Q: What does r²SCAN give for NbSe4Y in C2/c, no. 15 (biaxially strained by -1% in the (010) plane)?
A: The unit-cell parameter a is 8.078 angstrom, the lattice parameter b is 14.29 angstrom, the unit cell dimension c is 6.377 angstrom, the ρ_calc is 5.587 g/cm^3, the nearest-neighbor distance averaged over all atoms is 2.568 angstrom and the minimum first-shell distance around Nb is 2.441 angstrom.

Q: What does PET-MAD-S 1.6 (machine-learned potential) give for In5GaAs3PSb2 in P1 (+2.4% biaxial strain in the (010) plane) (remark: without LO-TO splitting)?
A: The highest phonon wavenumber at q = 0 (without LO–TO splitting) is 292 1/cm.

Q: What does GGA-PBEsol give for Mg2Zn2SSe3 in Pmm2?
A: The ω_max(Γ) of the simulation cell is 343.9 1/cm.

Q: What does r²SCAN give for NbSiTi in I4/mmm, no. 139?
A: The formation energy per atom is -0.7 eV atom⁻¹.

Task: estimate the MACE-MPA-0+D3(BJ) (machine-learned potential) result for Cd5Se2Te3 in R3m.
Answer: lowest zone-centre optic mode frequency (negative when imaginary) 17.51 1/cm

Q: What does r²SCAN give for Ga2Al3Sb5 in Imm2?
A: The S-wave velocity of the polycrystalline material is 2.659 km s⁻¹ and the elastic-constant Debye temperature TD is 285.1 K.

Task: estimate the MGGAC result for C8Ca3Mg in Immm, no. 71.
Answer: computed VBM–CBM gap 2.5 eV

Q: What does LC-ωPBE give for BaI4Li2 in C2/m, no. 12 (remark: without LO-TO splitting)?
A: The highest phonon wavenumber at q = 0 (without LO–TO splitting) is 311 1/cm.

As measured, Ge (P43212) has a volume of 20.45 Å³/atom (diffraction).
Q: What does HSE give for Ge-III?
A: The V/N is 21 Å³ per atom.

Q: What does GGA-PBEsol give for Al2BInP4 in R3m, no. 160 (pressure: 16 GPa)?
A: The unit-cell parameter a is 3.545 angstrom, the unit cell dimension c is 36.87 angstrom, the ρ_calc is 3.768 g/cm^3, the nearest-neighbor distance averaged over all atoms is 2.154 angstrom, the minimum first-shell distance around In is 2.376 angstrom and the longest In bond length in the first coordination shell is 2.407 angstrom.

Q: What does rVV10 give for As2GeTe4 in R-3m, no. 166 (uniaxial strain ∥ [1-100]: -3.6%, transverse dimensions constant) (remark: without LO-TO splitting)?
A: The highest phonon wavenumber at q = 0 (without LO–TO splitting) is 187 1/cm.

Q: What does r2SCAN50 give for AlInLi2Se4 in I-42m, no. 121?
A: The computed VBM–CBM gap is 5.1 eV.

Task: estimate the optB88-vdW result for Hf2N3Y in I4/mmm, no. 139.
Answer: lowest zone-centre optic mode frequency (negative when imaginary) 127.4 1/cm

Q: What does rVV10 give for YHTeSe in Pm?
A: The computed VBM–CBM gap is 0.8 eV.

Q: What does GGA-PBEsol give for SrIn2P2 in R-3m (remark: doubtful: the gap is so narrow that the bands may be inverted)?
A: The CBM effective mass is 0.05 m_0.

Q: What does r²SCAN give for NbRuNiCu in Pmmm (remark: doubtful: the average over energy may be far from the value at the Fermi level itself, and can even change the other way)?
A: The DOS within ~0.2 eV of EF is 0.254 states/eV per atom.

Task: estimate the PBEsol+DMFT result for ClSeV in C2/m, no. 12 (at the lattice parameters of VSCl).
Answer: largest screened d-shell local moment in the paramagnetic phase 0.887 Bohr magnetons, highest instantaneous on-site magnetic moment of the d electrons 1.998 Bohr magnetons and quasiparticle mass enhancement factor m*/mb 2.158

Q: What does GGA-PBEsol give for MgSe2Te2Zn3 in Cm, no. 8?
A: The lowest zone-centre optic mode frequency (negative when imaginary) is 44.17 1/cm.

Q: What does rVV10 give for ordered Zr0.5Ti0.5Te2 in C2/m, no. 12 (uniaxial [100] strain of +2.4%)?
A: The DOS within ~0.2 eV of EF is 0.410 states/eV per atom, the elastic strain energy is 1.741 meV per atom and the uniaxial stress (+ tensile, − compressive) is 0.706 GPa.

Task: estimate the r²SCAN result for Ba3O6Pd2Ra in C2, no. 5.
Answer: V/N 18 Å³ per atom

Q: What does r²SCAN give for Hg2OS in Cm, no. 8?
A: The V/N is 21 Å³ per atom.

Q: What does GGA-PBEsol give for ordered Sn0.875Ge0.125 in Cm, no. 8 (pressure: 2 GPa) (remark: without LO-TO splitting)?
A: The highest phonon wavenumber at q = 0 (without LO–TO splitting) is 219 1/cm.

Task: estimate the WC result for AgAl2Cu3Ni in Cm, no. 8.
Answer: computed VBM–CBM gap 0.0 eV

Task: estimate the r2SCAN+D3(BJ) result for C2SiTi in R3m, no. 160 (remark: without LO-TO splitting).
Answer: highest phonon wavenumber at q = 0 (without LO–TO splitting) 838 1/cm